| Crystal | Space group | observed | Method | Atomic volume [Å^3/atom] |
|---|---|---|---|---|
| YRu2Sb2 | I4/mmm | - | r²SCAN | 21 |
| Sn2ClF3 | P2_13 | Sn2ClF3 (P212121): volume = 20.39 Å³/atom (diffraction) | r²SCAN | 20 |
| Li4GeO4 | Cmcm | volume = 9.60 Å³/atom (diffraction) | r²SCAN | 10 |
| C17H7BrMnNO4 | P-1 | - | r2SCAN+rVV10 | 12 |
| Na2Sr3PuO6 | C2/m | - | r²SCAN | 16 |
| Zr10VBi5 | I422 | - | r²SCAN | 23 |
| Y3Au4Ga7 | C2/m | - | r²SCAN | 19 |
| V4WMn3 | P4/mmm | - | r²SCAN | 14 |